Relaxed structures from a DFT study of interstitial H in As2Se3 (C2/m)

They can include metastable forms and reference structures, such as a clean host or a free molecule. Learned potentials proposed many of the starting structures, and made any amorphous part.

A periodic cell (As20HSe30, charge -1), relaxed in r2SCAN+rVV10 with forces of up to 0.10 eV/Å left:
51
Lattice="-0.8078 0 9.4708 6.8407 -9.333 0.0162 6.8407 9.333 0.0162" pbc="T T T"
Se 5.045 -5.582 0.225
Se 5.043 -1.882 0.225
Se 4.99 5.601 0.224
Se 11.883 0.052 0.304
Se 5.041 1.817 0.288
As 9.553 -3.732 1.29
As 2.721 -1.879 1.286
As 9.587 0.007 1.281
As 2.747 1.862 1.265
As 9.564 3.747 1.302
Se 7.16 3.718 2.649
Se 7.158 7.481 2.649
Se 7.106 -7.433 2.759
Se 7.129 -3.734 2.791
Se 7.106 -0.032 2.758
Se 3.556 -3.733 3.079
Se 10.382 -1.884 3.22
Se 3.477 -0.022 3.215
Se 10.319 1.887 3.23
Se 3.543 3.75 3.201
As 1.232 0.012 4.049
As 8.123 5.6 4.024
As 8.151 -5.587 4.12
As 8.148 -1.879 4.119
As 8.075 1.856 4.066
H 6.124 5.601 4.41
As 4.745 5.599 5.177
As 4.769 1.863 5.346
As 4.691 -5.611 5.367
As 4.689 -1.856 5.367
As 11.608 0.001 5.362
Se 9.373 -0.005 6.249
Se 2.534 1.873 6.232
Se 2.476 -1.86 6.277
Se 9.318 3.727 6.291
Se 8.977 -3.733 6.577
Se 5.691 3.785 6.638
Se 5.687 7.413 6.64
Se 5.757 -7.465 6.721
Se 5.629 -3.733 6.743
Se 5.757 -0.002 6.72
As 10.066 -1.967 8.029
As 3.228 3.833 8.014
As 3.286 -3.734 8.09
As 3.384 0.019 8.196
As 10.226 1.846 8.212
Se 7.824 -5.636 9.247
Se 7.822 -1.833 9.248
Se 1.03 0.03 9.179
Se 7.871 1.834 9.196
Se 7.791 5.599 9.222

A periodic cell (As20HSe30, charge +1), relaxed in r2SCAN+rVV10 with forces of up to 0.13 eV/Å left:
51
Lattice="-0.8078 0 9.4708 6.8407 -9.333 0.0162 6.8407 9.333 0.0162" pbc="T T T"
Se 4.989 -1.863 0.212
Se 5.02 -5.559 0.277
Se 11.864 0.044 0.292
Se 5.012 1.829 0.281
Se 5.018 5.554 0.275
As 9.485 -3.795 1.198
As 9.492 0.067 1.186
As 2.64 -1.868 1.289
As 2.699 1.845 1.318
As 9.546 3.756 1.329
H 11.286 -1.838 2.348
Se 7.008 -3.717 2.601
Se 7.007 -0.01 2.591
Se 7.161 7.462 2.746
Se 7.104 -7.47 2.782
Se 7.103 3.734 2.765
Se 3.444 3.755 3.145
Se 3.486 -3.739 3.154
Se 3.486 0.003 3.154
Se 10.279 1.843 3.168
Se 10.344 -1.874 3.522
As 7.607 -1.863 3.968
As 8.095 -5.645 4.106
As 1.284 -0.007 4.122
As 8.077 1.896 4.085
As 8.121 5.598 4.133
As 11.686 -0.023 5.349
As 4.854 5.611 5.341
As 4.809 -5.609 5.386
As 4.813 -1.866 5.382
As 4.805 1.876 5.385
Se 2.538 -1.868 6.21
Se 2.534 1.911 6.189
Se 9.385 3.691 6.221
Se 9.478 -3.716 6.298
Se 9.477 -0.016 6.3
Se 5.749 0.007 6.75
Se 5.847 7.464 6.68
Se 5.752 -7.418 6.817
Se 5.753 -3.735 6.75
Se 5.753 3.678 6.822
As 10.206 -1.869 8.105
As 10.242 1.852 8.117
As 3.394 3.746 8.11
As 3.31 -3.727 8.155
As 3.307 -0.016 8.165
Se 7.882 -1.868 9.041
Se 7.828 -5.551 9.196
Se 0.966 0.008 9.18
Se 7.831 1.819 9.19
Se 7.812 5.585 9.193

A periodic cell (As20HSe30, atomic moments summing to 0.6 μB), relaxed in r2SCAN+rVV10:
51
Lattice="-0.8078 0 9.4708 6.8407 -9.333 0.0162 6.8407 9.333 0.0162" pbc="T T T"
Se 5.07 -1.865 0.185
Se 5.022 -5.617 0.263
Se 11.86 0.015 0.289
Se 5.02 1.885 0.263
Se 5.018 5.585 0.272
As 2.723 1.894 1.231
As 9.566 3.708 1.246
As 9.579 -3.703 1.326
As 2.793 -1.867 1.276
As 9.581 -0.028 1.325
Se 7.004 -3.717 2.647
Se 7.002 -0.015 2.647
Se 7.081 -7.47 2.727
Se 7.082 3.736 2.723
Se 7.22 7.466 2.661
H 11.799 -1.869 2.77
Se 3.518 -3.744 3.199
Se 10.36 -1.868 3.206
Se 3.519 0.008 3.2
Se 10.263 1.838 3.225
Se 3.424 3.76 3.207
As 8.016 -5.594 4.059
As 1.279 0.021 4.064
As 8.014 1.861 4.058
As 8.118 5.577 4.079
As 7.34 -1.866 4.164
As 4.758 -5.619 5.336
As 4.798 -1.866 5.282
As 4.756 1.883 5.336
As 11.603 -0.02 5.379
As 4.765 5.617 5.363
Se 2.518 1.886 6.226
Se 9.361 3.715 6.245
Se 9.382 -3.712 6.311
Se 2.483 -1.868 6.336
Se 9.381 -0.022 6.311
Se 5.754 -7.465 6.708
Se 5.747 -3.732 6.674
Se 5.748 -0.003 6.674
Se 5.753 3.73 6.709
Se 5.766 7.465 6.729
As 3.319 -3.708 8.066
As 10.159 -1.868 8.132
As 3.317 -0.028 8.066
As 3.337 3.748 8.141
As 10.179 1.848 8.156
Se 7.868 -5.604 9.18
Se 7.871 -1.868 9.162
Se 1.03 -0.015 9.176
Se 7.87 1.867 9.179
Se 7.871 5.61 9.191

A periodic cell (As40HSe60, atomic moments summing to 0.6 μB), relaxed in r2SCAN+rVV10 with forces of up to 0.25 eV/Å left:
101
Lattice="-13.6814 0 -0.0324 -6.0329 9.333 -9.487 -6.0329 -9.333 -9.487" pbc="T T T"
Se -13.875 0.006 -18.665
As -16.205 -0.007 -17.679
Se -18.669 -0.003 -16.258
Se -11.826 -1.865 -16.208
Se -11.83 1.879 -16.19
Se -15.432 -1.867 -15.829
Se -22.267 -0.005 -15.831
Se -15.42 1.847 -15.808
As -17.669 -1.867 -14.883
As -17.661 1.859 -14.878
As -10.811 -3.733 -14.836
As -10.809 0.001 -14.836
As -10.822 3.731 -14.823
As -20.943 -1.865 -13.663
As -20.94 1.878 -13.654
As -14.092 -3.73 -13.61
As -14.092 -0.003 -13.611
As -14.13 3.718 -13.641
Se -9.501 -5.604 -12.685
Se -16.329 -3.718 -12.68
Se -9.488 -1.867 -12.676
Se -16.329 -0.014 -12.682
Se -9.502 1.872 -12.687
Se -16.362 3.717 -12.701
Se -9.51 5.616 -12.65
Se -19.932 -3.735 -12.294
Se -19.932 0.002 -12.293
Se -19.945 3.724 -12.276
Se -13.134 5.595 -12.271
Se -13.108 -5.594 -12.233
Se -13.08 -1.867 -12.245
Se -13.108 1.862 -12.236
As -15.608 5.634 -10.856
As -8.712 -7.493 -10.835
As -15.542 -5.605 -10.794
As -8.675 -3.735 -10.809
As -15.553 -1.868 -10.839
As -8.675 0.003 -10.808
As -15.543 1.873 -10.797
As -8.712 3.76 -10.835
As -8.709 7.466 -10.807
Se -11.044 -7.445 -9.813
Se -17.885 -5.579 -9.805
Se -11.008 -3.711 -9.788
Se -17.864 -1.866 -9.825
Se -11.009 -0.024 -9.787
Se -17.883 1.842 -9.807
Se -11.044 3.714 -9.816
Se -17.921 5.589 -9.818
Se -11.047 7.465 -9.824
Se -14.697 -7.462 -9.189
Se -7.823 -5.605 -9.194
Se -14.676 -3.747 -9.193
Se -7.766 -1.865 -9.229
Se -14.672 0.015 -9.194
Se -7.826 1.871 -9.192
Se -14.7 3.73 -9.186
Se -7.842 5.592 -9.177
Se -14.713 7.468 -9.224
As -17.023 -7.468 -8.213
As -10.142 -5.617 -8.206
As -16.995 -3.718 -8.178
As -10.097 -1.867 -8.183
As -16.99 -0.013 -8.177
As -10.145 1.885 -8.207
As -17.024 3.734 -8.211
As -10.174 5.604 -8.192
As -17.038 7.466 -8.196
Se -5.858 -3.741 -6.781
H -14.807 -1.868 -6.845
Se -12.486 -1.866 -6.783
Se -5.853 0.006 -6.785
Se -12.638 5.605 -6.771
Se -12.607 -5.59 -6.74
Se -12.611 1.858 -6.737
Se -5.799 3.72 -6.701
Se -16.248 -5.599 -6.314
Se -9.327 -3.748 -6.277
Se -16.165 -1.867 -6.26
Se -9.328 0.016 -6.276
Se -16.247 1.866 -6.312
Se -9.39 3.752 -6.318
Se -16.236 5.604 -6.343
As -11.564 -3.748 -5.351
As -11.631 3.739 -5.39
As -5.519 -1.868 -5.26
As -11.565 0.014 -5.349
As -4.791 1.863 -5.338
As -14.943 -3.719 -4.177
As -8.039 -1.865 -4.193
As -14.944 -0.012 -4.176
As -8.097 1.886 -4.153
As -14.905 3.724 -4.166
Se -3.477 -0.017 -3.161
Se -10.33 1.884 -3.214
Se -10.408 -1.866 -3.122
Se -13.924 -1.865 -2.804
Se -7.105 0.005 -2.782
Se -13.914 1.874 -2.789
As -9.576 -0.032 -1.371
Se -11.888 0.011 -0.329

A periodic cell (As20HSe30, net moment 1 μB), relaxed in HSE06 with forces of up to 0.24 eV/Å left:
51
Lattice="-0.8078 0 9.4708 6.8407 -9.333 0.0162 6.8407 9.333 0.0162" pbc="T T T"
Se 5.011 -5.614 0.246
Se 5.069 -1.865 0.159
Se 5.009 1.882 0.247
Se 11.831 0.029 0.278
Se 4.99 5.573 0.26
As 2.737 1.894 1.232
As 9.579 3.709 1.247
As 9.583 -3.702 1.32
As 2.804 -1.866 1.28
As 9.582 -0.028 1.318
Se 7.107 -7.474 2.747
Se 7.014 -3.721 2.693
H 11.77 -1.869 2.723
Se 7.012 -0.012 2.694
Se 7.108 3.74 2.744
Se 7.25 7.465 2.666
Se 3.532 -3.748 3.196
Se 10.359 -1.867 3.159
Se 3.532 0.012 3.199
Se 10.262 1.832 3.226
Se 3.423 3.765 3.208
As 8.037 -5.599 4.06
As 1.306 0.014 4.051
As 8.035 1.865 4.059
As 8.147 5.584 4.067
As 7.321 -1.867 4.197
As 4.743 -5.623 5.339
As 4.758 -1.866 5.29
As 4.74 1.887 5.339
As 11.587 -0.016 5.389
As 4.749 5.613 5.374
Se 2.523 1.885 6.222
Se 9.368 3.716 6.239
Se 9.382 -3.705 6.322
Se 2.481 -1.868 6.348
Se 9.38 -0.028 6.322
Se 5.73 -3.727 6.646
Se 5.731 -0.007 6.645
Se 5.73 -7.477 6.693
Se 5.728 3.741 6.695
Se 5.745 7.465 6.707
As 3.322 -3.706 8.076
As 10.139 -1.868 8.118
As 3.32 -0.03 8.075
As 3.326 3.741 8.143
As 10.168 1.855 8.158
Se 7.88 -5.625 9.19
Se 7.885 -1.868 9.169
Se 1.059 -0.019 9.199
Se 7.882 1.889 9.187
Se 7.9 5.615 9.215

A periodic cell (As20HSe30, net moment 1 μB), relaxed in DD-RSH-CAM:
51
Lattice="-0.8078 0 9.4708 6.8407 -9.333 0.0162 6.8407 9.333 0.0162" pbc="T T T"
Se 5.016 -5.615 0.243
Se 5.062 -1.865 0.161
Se 5.014 1.883 0.243
Se 11.844 0.024 0.277
Se 5.003 5.577 0.259
As 2.734 1.887 1.238
As 9.58 -3.705 1.324
As 2.795 -1.866 1.278
As 9.579 -0.025 1.322
As 9.577 3.716 1.253
Se 7.116 -7.472 2.745
Se 7.014 -3.724 2.68
H 11.788 -1.869 2.724
Se 7.011 -0.009 2.679
Se 7.116 3.737 2.744
Se 7.264 7.466 2.676
Se 3.538 -3.746 3.195
Se 10.365 -1.867 3.188
Se 3.537 0.01 3.198
Se 10.274 1.835 3.226
Se 3.434 3.762 3.208
As 8.047 -5.601 4.075
As 1.309 0.014 4.07
As 8.045 1.866 4.074
As 8.15 5.585 4.085
As 7.323 -1.867 4.201
As 4.741 -5.63 5.32
As 4.75 -1.867 5.28
As 4.737 1.895 5.32
As 11.577 -0.015 5.379
As 4.738 5.612 5.365
Se 2.518 1.878 6.225
Se 9.362 3.722 6.242
Se 9.37 -3.708 6.32
Se 2.46 -1.868 6.345
Se 9.369 -0.025 6.32
Se 5.717 -3.733 6.64
Se 5.716 0 6.638
Se 5.721 -7.471 6.7
Se 5.719 3.735 6.702
Se 5.74 7.466 6.702
As 3.322 -3.704 8.071
As 10.154 -1.868 8.118
As 3.32 -0.033 8.071
As 10.176 1.85 8.149
As 3.334 3.746 8.134
Se 7.88 -5.62 9.197
Se 7.884 -1.868 9.178
Se 1.053 -0.018 9.195
Se 7.881 1.883 9.195
Se 7.894 5.614 9.211
